Calculated properties

compound, symmetry, case, method, remark, result, experiment
Y2Sc3N5, I4/mmm, -, MACE-MPA-0 (machine-learned potential), -, shear modulus (Hill average) 142.4 GPa; Young's modulus (Hill average) 338.5 GPa; elastic constant C11 380.2 GPa; elastic constant C12 75.84 GPa; elastic constant C13 92.71 GPa; elastic constant C33 349.4 GPa, -
WSiC2, P63mc, "Si_i⁰, 32-site supercell, all Δμ = 0 relative to the elemental phases", MACE-MPA-0 (machine-learned potential), -, formation energy 1.77 eV, -
BaTiO3, Pm-3m, -, hybrid DFT (HSE06), -, computed band gap 3.35 eV, "band gap 3.41 eV (thermal gap from high-temperature equilibrium conductivity (above 600 C), conductivity minimum vs PO2)"
(101) face-centered tetragonal In surface, -, 11.1 Å thick film, DFT-PBEsol, -, density of states within about 0.2 eV of the Fermi level 0.449 states/eV per atom, -
(100) tetragonal WO3 surface, P4/ncc, 13.2 Å thick film, DFT (r2SCAN), -, electron affinity 7.63 eV, WO3 (P21/c): electron affinity 6.4 eV
3R-WS2, R3m, "sheet, 3 layers", vdW-DF, doubtful, ionization potential 5.37 eV, "WS2 (R3m): ionisation energy 5.74 eV (film, 1 layer)"
Cd2MgZnS2Se2, Fmm2, -, DFT-PBE, doubtful, static dielectric constant 9.6, -
(11-20) GaAlAs2 surface, R3m, 8.0 Å thick film, DFT (r2SCAN), -, ionization potential 5.43 eV, -
PtPdSi2, Pmn21, "(100) surface, 3.5 Å film", DFT-PBEsol, -, mean distance to the nearest neighbour 2.406 Å; distance between the film's outermost nuclei 2.541 Å; shortest distance between two atoms 2.406 Å, -
(110) TiRhCoAl surface, P4mm, 4.2 Å thick film, DFT-PBE, -, surface energy 1.79 J/m², -
(010) Ga2AsN surface, Cm, 16.0 Å thick film, HSE06@PBE, -, computed band gap 1.79 eV, -
(110) Li2ClF surface, P4/mmm, 7.2 Å thick film, PBEsol+D3(BJ), "doubtful: the cells may differ in a second way, such as a distortion that only some of them made, so their differences needn't come from the stated change", ionization potential 7.34 eV, -
CuSn4, Ccce, -, PET-MAD-S 1.6 (machine-learned potential), doubtful, formation energy 0.11 eV per atom, -
(010) β-PtI2 surface, -, 8.5 Å thick film, DFT-PBEsol, -, mean distance to the nearest neighbour 2.587 Å; distance between the film's outermost nuclei 5.816 Å; shortest distance between two atoms 2.546 Å, -
zinc-blende InAs, F-43m, "neutral As-on-In antisite, 32-atom cell", DFT-PBEsol, -, mean outward shift of the defect site's first shell of neighbours -0.026 Å; largest shift of a host atom 0.026 Å, -
SnHf2SiO8, P2, -, DFT-PBE, -, mean distance from Hf to its 6 nearest neighbours 2.103 Å, -